PET-MAD-S 1.6 (machine-learned potential) gives ZrTaSi [#129] an elastic modulus C11 of 162.7 GPa, an elastic modulus C12 of 182.1 GPa, an elastic modulus C13 of 64.29 GPa, an elastic modulus C33 of 307.2 GPa and an elastic modulus C44 of 79.50 GPa.
DFT (r2SCAN) gives the (100) surface of SrIr2SnSb [P4/nmm] (6.6 Å film) a computed Eg of 0.00 eV.
PET-OMat-S (machine-learned potential) gives PtCo3Rh2Al6 [#38] a bulk modulus K of 176 GPa.
AM05 gives the neutral Ti_{Ge} defect in TiVGe [#139] (30-atom cell) a density of states within about 0.4 eV of the Fermi energy of 0.730 states/eV per atom.
hybrid DFT (HSE06) predicts that the neutral V_{Pd} defect (next to 4 As) in Zr3Pd3NiAs4 [#6] (33-atom cell) has a density of states within about 0.4 eV of the Fermi energy of 0.161 states/eV per atom.
DFT-PBEsol gives Ag2Zn2AlGaSe6 [#1] a bulk modulus K of 61 GPa.
rVV10 predicts that B4Te3SeS4 [#1] (remark: doubtful: the cell and its end members may not have kept one structure) has a BSeS–BTeS mixing energy (P-1 endmembers as reference) of 1.605 meV per atom.
r2SCAN+SOC predicts that Ir [P63/mmc] has a volume of 14.3 Å^3/atom. In experiments on Ir (Fm-3m), the volume is 14.15 Å³/atom (diffraction).
PBEsol+DMFT gives the neutral V_{O} defect (site 1 of 3) in langasite-type Pb3Mn3P2TeO14 (46-atom cell) (remark: not the ground state) a maximum PM-phase persistent d-shell moment of 4.839 μ_B and a max. instantaneous d moment of 4.856 μ_B.
DFT-PBEsol predicts that the Cr_{Fe} defect (next to 4 Al, 6 Fe and 4 Si) in Fe3AlSi2 [#123] (1 in 12) has a cell parameter a of 2.771 Å, a lattice parameter c of 8.359 Å, an average distance from the impurity site to the 14 nearest atoms of 2.599 Å and a change in average atomic volume of 1.397 %.
DFT (r2SCAN) gives the neutral V_{Ge} defect (site 3 of 3) in La2Rh3ZnGe4 [#115] (30-atom cell) an avg. 1NN radial relaxation around the defect (+ outward, − inward) of -0.377 Å and a greatest distance moved by any host atom of 2.346 Å.
BEEF-vdW predicts that Hf substituting for Ta in TaRh [P4/nmm] (1 in 16) has a density of states within about 0.4 eV of the Fermi energy of 0.863 states/eV per atom.
hybrid DFT (HSE06) predicts that YbNi2AsP [Fmm2] has a computed Eg of 0.00 eV.
DFT (LDA) gives the (110) surface plane of YSc2Ni3 [#123] (6.8 Å film) (remark: doubtful) a density of states within about 0.2 eV of the Fermi energy of 0.770 states/eV per atom.
DFT-PBEsol predicts that the (101) surface plane of Ti2Ni2Ga [#127] (9.6 Å film) has a density of states within about 0.2 eV of the Fermi energy of 0.786 states/eV per atom.
hybrid DFT (HSE06) predicts that the neutral V_{Se} defect (site 2 of 3) in Pb7Se3Te4 [#8] (42-atom cell) has a computed width of the largest electronic gap close to EF of 0.795 eV and a computed gap between the highest occupied and lowest unoccupied levels of 0.795 eV.
DFT (r2SCAN) gives the (010) surface plane of Mn2Co3Si [#65] (17.9 Å film) a surface energy per unit area of 2.04 J/m².
DFT (r2SCAN) predicts that the (001) surface plane of InGaTe3 [#14] (22.1 Å film) has a valence band maximum below the vacuum level of 5.32 eV.
DFT (LDA) gives the (010) surface plane of oP10-FeB4 (7.9 Å film) a density of states within about 0.2 eV of the Fermi energy of 0.336 states/eV per atom, a spin polarisation near the Fermi level of -19.27 % and a largest single-site spin moment (m_max) of 0.543 μ_B.
DFT-PBEsol gives In substituting for Ga in Ni2GaGeO6 [R3] (1 in 4) a substitution energy E_sub of 1.10 eV.
hybrid DFT (HSE06) gives the Ba_{Sr} defect in SrTaNO2 [#108] (1 in 8) (remark: doubtful: it includes the strain energy of another functional's geometry) a substitution energy E_sub of 0.29 eV.
hybrid DFT (HSE06) gives the Sb_{Ti} defect in delta′-Ti2N [#141] (1 in 20) a density of states within about 0.4 eV of the Fermi energy of 0.365 states/eV per atom.
optB86b-vdW gives the (110) surface plane of GaAl2P3 [#36] (7.6 Å film) a CBM depth below vacuum of 3.95 eV.
r2SCAN0 gives ZrSiO4 [#141] a computed width of the largest electronic gap close to EF of 7.617 eV and a computed gap between the highest occupied and lowest unoccupied levels of 7.617 eV. Experiment gives it a band gap of 6.5 eV (body-centred tetragonal, approximate experimental value).
r2SCAN+rVV10 predicts that the (110) surface plane of Ni4AgAl5 [#123] (4.1 Å film) (remark: doubtful) has a density of states within about 0.2 eV of the Fermi energy of 0.503 states/eV per atom.
DFT (r2SCAN) predicts that FrCs3H4O4 [P1] has an electron effective mass m* of 0.35 mₑ.
SevenNet-0+D3(BJ) (machine-learned potential) predicts that K2AuCoO4 [Amm2] has a softest optical mode frequency at q = 0 (negative if unstable) of 79.67 1/cm.
DFT (LDA) predicts that the neutral Al_{Ni} defect (site 2 of 4) in Ni7Al3 [#12] (30-atom cell) has a density of states within about 0.4 eV of the Fermi energy of 0.630 states/eV per atom.
DFT-PBEsol predicts that LaH2F [#186] has a computed Eg of 2.26 eV.
r2SCAN+SOC gives Ge substituting for Ti in MoSi2-type Ti2Pd [I4/mmm] (1 in 18) a density of states within about 0.4 eV of the Fermi energy of 0.736 states/eV per atom.
rMS-RPBEl predicts that the (110) surface plane of FePd2Au [#123] (3.9 Å film) has an electron work function of 4.82 eV.
DFT-PBEsol gives Mo2Cr3Fe [#166] a density of states within about 0.4 eV of the Fermi energy of 1.356 states/eV per atom.